At the r2SCAN meta-GGA level, tetragonal CaPd2SiP (I4mm, #107) shows a V/N of 17 Å³ per atom. According to r2SCAN+rVV10, MnSb2Se4 (C2/m) has a V/N of 26 Å³ per atom. At the r2SCAN meta-GGA level, Ag2HfTeO6 (Fm-3m) shows a V/N of 12 Å³ per atom. Experimentally, YNi (Pnma) has a volume of 20.34 Å³/atom (diffraction). At the r2SCAN meta-GGA level, YNi (Cmcm) shows a V/N of 20 Å³ per atom. According to r2SCAN meta-GGA, Nb2Cr3Al (R-3m) has a V/N of 14 Å³ per atom. Measurements on K2MgB4N4H20 (I41/a) find a volume of 10.09 Å³/atom (298 K, diffraction). At the r2SCAN meta-GGA level, tetragonal K2MgB4N4H20 (I41/a, #88) shows a V/N of 10 Å³ per atom. At the r2SCAN meta-GGA level, hexagonal Nd3UO6Cl3 (P63/m, #176) shows a V/N of 16 Å³ per atom. In experiments on Cu2Mn3O8 (C2/m), the volume is 10.04 Å³/atom (diffraction). At the r2SCAN+U level, monoclinic copper manganese oxide (Cu2Mn3O8) (C2/m, #12) shows a V/N of 10 Å³ per atom. According to r2SCAN meta-GGA, La2IrAu (P21/m) has a V/N of 26 Å³ per atom. At the r2SCAN+rVV10 level, orthorhombic lithium silver mercury bromide (LiAgHgBr4) (Imma, #74) shows a V/N of 27 Å³ per atom. According to r2SCAN+rVV10, trigonal radium strontium selenide (RaSr2Se3) (P-3m1, #164) has a V/N of 33 Å³ per atom. According to r2SCAN meta-GGA, orthorhombic Pd5Cu2Ga intermetallic (Pbam, #55) has a V/N of 14 Å³ per atom. At the r2SCAN meta-GGA level, monoclinic La2RhZn intermetallic (P2/m, #10) shows a V/N of 25 Å³ per atom. According to r2SCAN meta-GGA, rhombohedral Ca3Mg2Ag7 intermetallic (R-3m, #166) has a V/N of 22 Å³ per atom. At the r2SCAN meta-GGA level, Ni5Zn2Ge (I4/mmm) shows a V/N of 11 Å³ per atom. According to r2SCAN meta-GGA, monoclinic radium actinium niobium oxide (Ra2AcNbO6) (C2/m, #12) has a V/N of 17 Å³ per atom.